DFT results

| crystal | space group | case | method | result | experiment |
|---|---|---|---|---|---|
| La<sub>2</sub>GeP<sub>2</sub>O<sub>2</sub> | No. 115 | - | PBE | V/N 20.1 Å³ per atom | - |
| Lu4Ta2O11 | C2 | - | PBE | density ρ 9.88 g/cc; cohesive energy of the solid 7.21 eV per atom | - |
| Fe<sub>4</sub>Co<sub>3</sub>Ga | No. 166 | - | r²SCAN | V/N 11.6 Å³ per atom | - |
| Mg<sub>2</sub>ZnBeS<sub>4</sub> | No. 82 | - | DD-RSH-CAM with spin-orbit coupling | calculated band gap E<sub>g</sub> 5.20 eV | - |
| KZn4BiAs2 | R-3m | - | r²SCAN | ΔH<sub>f</sub> -0.27 eV per atom | - |
| VCo3B2 | P6/mmm | no spin | r²SCAN | ΔH<sub>f</sub> -0.12 eV per atom | - |
| PbMn<sub>4</sub>O<sub>5</sub> | No. 166 | - | r2SCAN with spin-orbit coupling, self-consistent | magnetic anisotropy energy density K calculated self-consistently with r²SCAN -1.70 MJ/m³; E<sub>MCA</sub> per magnetic atom (self-consistent r2SCAN+SOC) -0.321 meV | - |
| lithium thioantimonite | No. 33 | - | r²SCAN | magnetic moment per atom 0.00 μB/atom | - |
| Hf<sub>4</sub>NiP | No. 124 | - | r²SCAN | density ρ 12.49 g/cc; energy relative to competing phases 64 meV atom⁻¹; cohesive energy of the solid 6.26 eV per atom; DOS at the Fermi level 0.75 per eV per atom | - |
| Sn<sub>9</sub>Si<sub>16</sub>O<sub>30</sub>S<sub>20</sub> | No. 5 | - | r2SCAN+rVV10 | incompressibility 33 GPa | - |
| GeNb<sub>2</sub>O<sub>6</sub> | No. 9 | - | r²SCAN | magnetic moment per atom 0.00 μB/atom | - |
| CoVF<sub>8</sub> | No. 4 | - | r2SCAN+rVV10 | density ρ 3.36 g/cc; energy relative to competing phases 9 meV atom⁻¹; cohesive energy of the solid 4.34 eV per atom | - |
| Hf<sub>2</sub>Br<sub>3</sub>Cl<sub>3</sub> | No. 38 | - | r2SCAN+rVV10 | calculated band gap E<sub>g</sub> 0.16 eV | - |
| ScHCl2 | C2/m | - | HSE06 | calculated band gap E<sub>g</sub> 4.33 eV | - |
| CsSrBi | P4/nmm | - | HSE06 | calculated E<sub>g</sub> (direct) 1.40 eV | - |
| K<sub>2</sub>CuCl<sub>2</sub>F<sub>2</sub> | No. 139 | - | r²SCAN | V/N 19.4 Å³ per atom | - |
| rhombohedral gallium fluoride | - | - | r2SCAN+rVV10 | V/N 11.1 Å³ per atom | volume 11.77 Å³/atom (293 K, diffraction) |
| W<sub>2</sub>Ni<sub>3</sub>Si Laves phase | - | - | r²SCAN | magnetic moment per atom 0.26 μB/atom | - |
| Hg<sub>3</sub>S<sub>2</sub> | No. 154 | - | HSE06+D3 | V/N 23.9 Å³ per atom | - |
| NbMoB | Cmcm | - | r²SCAN | magnetic moment per atom 0.00 μB/atom | - |
| BaYCuS3 | Cmcm | - | r2SCAN+rVV10 | ΔH<sub>f</sub> -2.01 eV per atom | - |
| Mn<sub>3</sub>Ni<sub>4</sub>Cu<sub>2</sub>Al<sub>3</sub> | No. 71 | - | r²SCAN | V/N 12.3 Å³ per atom | - |
| Mn<sub>3</sub>Fe<sub>3</sub>O<sub>8</sub> | No. 166 | double counting: fixed, kelvin: 600 | PBEsol+DMFT at 600 K with a fixed double counting, paramagnetic | DMFT-calculated electronic gap of the paramagnet 0.0 eV; largest dynamically screened local magnetic moment along a single axis in the paramagnetic phase (DMFT) 4.3 Bohr magnetons; max. local √⟨m_z²⟩ (DMFT) 4.38 Bohr magnetons | - |
| Sc<sub>2</sub>Au<sub>2</sub>Pb | No. 127 | - | r²SCAN | density ρ 10.93 g/cc; energy relative to competing phases 11 meV atom⁻¹; cohesive energy of the solid 4.27 eV per atom; DOS at the Fermi level 0.40 per eV per atom | - |